{"formula": "TaNi2", "sg": "Cmmm", "lab value": "TaNi2 (I4/mmm): volume = 13.11 Å³/atom (diffraction)", "xc": "BEEF-vdW", "volume [Å³ per atom]": 13}
{"formula": "GaScO3", "sg": "R3c", "xc": "G0W0+BSE", "n(589 nm) with excitonic effects": 2.132}
{"formula": "Rb2Cu2OSe", "sg": "Amm2", "xc": "MACE-MPA-0 (machine-learned potential)", "frequency of the lowest Γ-point optical mode (negative values denote imaginary frequencies) [1/cm]": -39.58}
{"formula": "Ba4SiGeO8", "sg": "Pmn2_1", "case": "4 GPa", "xc": "rigid-ion Morse (force field)", "frequency of the lowest Γ-point optical mode (negative values denote imaginary frequencies) [1/cm]": -68.30}
{"formula": "ZnCdSSe", "sg": "Cm", "case": "1 GPa", "lab value": "Cd0.5Zn0.5S0.5Se0.5 (wurtzite, P63mc): band gap = 2.45 eV (film, 300 K, optical transmission)", "xc": "HSE", "calculated band gap [eV]": 2.2}
{"formula": "ZrNi4Sn", "sg": "F-43m", "xc": "MS-B86bl", "enthalpy of formation [eV per atom]": -0.4}
{"formula": "Pt6CuSb", "sg": "Fm-3m", "xc": "LDA", "volume [Å³ per atom]": 15}
{"formula": "V5Pb", "sg": "Cmmm", "xc": "optB86b-vdW", "DOS within ~0.2 eV of EF [states/eV per atom]": 0.935}
{"formula": "potassium calcium bromide (KCaBr3)", "sg": "Cmcm", "xc": "r²SCAN", "calculated band gap [eV]": 5.1}
{"formula": "Be2RuH6", "sg": "Fm-3m", "xc": "GGA-PBEsol", "compression modulus [GPa]": 115}
{"formula": "Ca2Cd3ZnO6", "sg": "C2", "xc": "GGA-PBEsol", "remark": "doubtful", "hole eff. mass (directional harmonic avg.) [m0]": 2.199}
{"formula": "Cd3ZnSeTe3", "sg": "R3m", "case": "-2.25% (10-10) biaxial strain", "xc": "r²SCAN", "calculated direct band gap [eV]": 0.857}
{"formula": "Hf2CuB2", "sg": "Cmmm", "xc": "TPSS", "DOS within ~0.2 eV of EF [states/eV per atom]": 0.381}
{"formula": "VCr2", "sg": "Fd-3m", "xc": "LDA", "DOS within ~0.4 eV of EF [states/eV per atom]": 1.227, "highest zone-center phonon frequency of the computed cell [1/cm]": 486.6}
{"formula": "Sb4O2S2TeSe", "sg": "Cm", "case": "under uniaxial strain of +2% in the [010] direction, other dimensions fixed", "xc": "GW (G0W0@r2SCAN)", "calculated band gap [eV]": 1.4}
{"formula": "AgCuSn2", "sg": "P4/mmm", "xc": "LDA", "enthalpy of formation [eV per atom]": 0.2}